DFT results

Ga6AsP5 (R3) / Hartree-Fock / computed band gap 7.70 eV
Ti₂N₂O (Cmc2₁) / PBEsol / volume 16.3 Å³ per atom
zinc sulfide (ZnS) (P3m1), at 6 GPa / HSE06 / volume 18.6 Å³ per atom; vs experiment: ZnS (8-layer polytype, P63mc) at ambient pressure: volume 19.71 Å³/atom (diffraction)
Hf₂SnS₄Se₂ (P3m1), at 2 GPa / HSE06+D3 / electron effective mass 0.47 electron masses
TiPt₃S₃Te₄Se (Cm) / TM / density of states within about 0.4 eV of the Fermi level 0.269 states/eV per atom
In₅N₃As₂ (I4/mmm) / r2SCAN / volume 17.6 Å³ per atom
UCr2 (Imma) / WC / density of states within about 0.2 eV of the Fermi level 1.615 states/eV per atom
C₁₄H₁₂F₁₂I₂N₂ (P1̄), at 2 GPa / rVV10 / lowest optical phonon at the zone centre (negative if imaginary) 43.49 cm⁻¹
Sr2CoGe (R3m) / r2SCAN+rVV10 / density of states within about 0.2 eV of the Fermi level 0.994 states/eV per atom
cadmium zirconium oxide (CdZrO₃) (Pnma) / SOGGA / electron effective mass 0.35 electron masses
tetragonal Cr₂B / PBEsol+DMFT / largest lasting moment of a d shell in the paramagnet 0.212 μB / largest instantaneous moment of a d shell 1.905 μB / mass enhancement of the quasiparticles 1.243
intermetallic HfZr₄In (P4/mmm) / r2SCAN / volume 22.9 Å³ per atom